PBE run on Bi2LuO4Cl (P4/mmm), -1.5% biaxial strain in the (001) plane finished: mean atomic volume = 16.5 Å³/atom; vs measured: unstrained Bi2LuO4Cl (P4/mmm): volume = 16.18 Å³/atom (diffraction)
PBE run on Ga6Cr2Ta3 (Pmmn) finished: mean atomic volume = 15.3 Å³/atom
PBEsol run on WTaN2 (P-6m2) finished: mean atomic volume = 10.4 Å³/atom
PBEsol run on Ti2NbHfO8 (Cm) finished: mean atomic volume = 12.9 Å³/atom
RPBE run on Sn2PbSSe2 (P-3m1) finished: mean atomic volume = 29.0 Å³/atom
PBE+D3(BJ) run on NaBH8O7 (P-1) finished: mean atomic volume = 8.3 Å³/atom; vs measured: volume = 8.69 Å³/atom (diffraction)
PBE run on antiperovskite Sc3BIn (Pm-3m) finished: mean atomic volume = 20.6 Å³/atom; vs measured: volume = 18.96 Å³/atom (diffraction)
LDA run on Ge3S2Se (P2/m) finished: mean atomic volume = 19.4 Å³/atom